{"compound": "Sr17LaCoTi6Ge2O36", "space_group": "No. 107", "method": "r²SCAN", "energy of formation [eV per atom]": -3.1}
{"compound": "Fe3Pd2SiSe12", "space_group": "C2/c", "method": "r²SCAN", "energy of formation [eV per atom]": -0.3}
{"compound": "ScMg3B8", "space_group": "No. 191", "method": "r²SCAN", "energy of formation [eV per atom]": -0.4}
{"compound": "NaGaGeAs2", "space_group": "No. 160", "method": "r²SCAN+rVV10", "energy of formation [eV per atom]": -0.4}
{"compound": "NaAcO2", "space_group": "No. 14", "method": "r²SCAN+rVV10", "energy of formation [eV per atom]": -2.8}
{"compound": "Hf2AuC", "space_group": "No. 194", "method": "r²SCAN", "energy of formation [eV per atom]": -0.8}
{"compound": "K2Mg3Te4", "space_group": "No. 21", "method": "r²SCAN+rVV10", "energy of formation [eV per atom]": -1.1}
{"compound": "Pt3HfO8", "space_group": "No. 10", "method": "r²SCAN", "energy of formation [eV per atom]": -1.4}
{"compound": "Pb2S3", "space_group": "No. 12", "method": "optB86b-vdW", "energy of formation [eV per atom]": -0.4}
{"compound": "Sm6MoO12", "space_group": "No. 148", "method": "r²SCAN", "energy of formation [eV per atom]": -3.5}
{"compound": "LiGe", "space_group": "Cmcm", "method": "r²SCAN", "energy of formation [eV per atom]": -0.2}
{"compound": "Ag2TaNbS4", "space_group": "No. 187", "method": "HSE", "energy of formation [eV per atom]": -0.9}
{"compound": "Rb6PtGe2O2S6", "space_group": "P-1", "method": "rev-vdW-DF2", "energy of formation [eV per atom]": -1.2}
{"compound": "rhombohedral lead metaniobate", "space_group": "No. 160", "method": "r²SCAN", "energy of formation [eV per atom]": -2.6}
{"compound": "ε-tricopper antimonide", "method": "r²SCAN", "energy of formation [eV per atom]": 0.1, "experiment": "Cu3Sb (phase not stated): formation enthalpy -2.5 kcal/mol, or -0.0271 eV/atom (298 K)"}
{"compound": "HfCl2", "space_group": "P63/mmc", "method": "r²SCAN+D4", "energy of formation [eV per atom]": -1.9}
{"compound": "LaTe3S", "space_group": "No. 11", "system": "spin-unpolarized", "method": "r²SCAN+rVV10", "energy of formation [eV per atom]": -1.2}
{"compound": "Cs5ScWO4(BO3)2", "space_group": "No. 4", "method": "r²SCAN", "energy of formation [eV per atom]": -2.5}
{"compound": "ScS", "space_group": "P63/mmc", "method": "r²SCAN", "energy of formation [eV per atom]": -2.1, "experiment": "ScS (Fm-3m): formation enthalpy -413 kJ/mol, or -2.14 eV/atom (powder, 298 K, mass-loss Knudsen effusion)"}
{"compound": "Li2TiWN4", "space_group": "Pc", "method": "r²SCAN", "energy of formation [eV per atom]": -1.1}
{"compound": "ScB2C2", "space_group": "No. 127", "method": "r²SCAN", "energy of formation [eV per atom]": -0.5}
{"compound": "ordered ZnSe0.75S0.25", "space_group": "No. 215", "method": "r²SCAN+rVV10", "energy of formation [eV per atom]": -0.9}
{"compound": "NaLiYScSeS3", "space_group": "No. 160", "method": "r²SCAN", "energy of formation [eV per atom]": -2.0}
{"compound": "ZrNb2", "space_group": "No. 194", "method": "r²SCAN+D4", "energy of formation [eV per atom]": 0.0}
{"compound": "Pt2ThSe2S2", "space_group": "No. 15", "method": "r²SCAN+rVV10", "energy of formation [eV per atom]": -1.1}
{"compound": "β-gallium oxyhydroxide", "space_group": "No. 31", "method": "r²SCAN+rVV10", "energy of formation [eV per atom]": -1.8, "experiment": "GaO(OH) (Pnma): formation enthalpy -705.1 kJ/mol (powder, from solubility measurements and heat-capacity entropy)"}
{"compound": "CaCu4Au", "space_group": "No. 216", "method": "r²SCAN", "energy of formation [eV per atom]": -0.2}
{"compound": "HoAlB4", "space_group": "No. 65", "method": "r²SCAN", "energy of formation [eV per atom]": -0.6}
{"compound": "vanadium dioxyfluoride", "space_group": "No. 59", "method": "r²SCAN+rVV10", "energy of formation [eV per atom]": -2.6}
{"compound": "Mg6Pt5H7", "space_group": "C2/m", "method": "r²SCAN", "energy of formation [eV per atom]": -0.6}
{"compound": "beta-LiRhO2", "method": "r²SCAN", "energy of formation [eV per atom]": -1.4}
{"compound": "LaNiGa2", "space_group": "No. 63", "method": "r²SCAN", "energy of formation [eV per atom]": -0.6}